Computed values

Formula, Symmetry, Case, experiment, Functional, Volume [Å³/atom]
KLi2As, Pmmn, -, -, PBE, 23.8
LaNiO2, P4/mmm, -, -, r2SCAN+U+rVV10, 13.1
vanadium diiodide (VI2), Pnma, -, -, r2SCAN+rVV10, 31.6
AlCeSi, I4_1md, -, -, r2SCAN, 22.0
sanguite (KCuCl3), P21/c, -, volume = 24.06 Å³/atom (diffraction), r2SCAN+rVV10, 23.2
Fe4LuBaO7, P1, -, -, r2SCAN+U, 13.6
Fe3Li2SbO8, Cc, -, -, r2SCAN+U, 10.6
GaNbRh2, Fm-3m, -, -, PBE, 15.2
Ru2SrP2, I4/mmm, -, -, PBE, 18.6
BiAuSCl2, Cmcm, no spin, -, HSE06+D3, 23.4
ordered Cs0.5Na2.5As, P3m1, -, -, r2SCAN, 30.6
Li3AsSe4, P-43m, -, -, r2SCAN, 23.9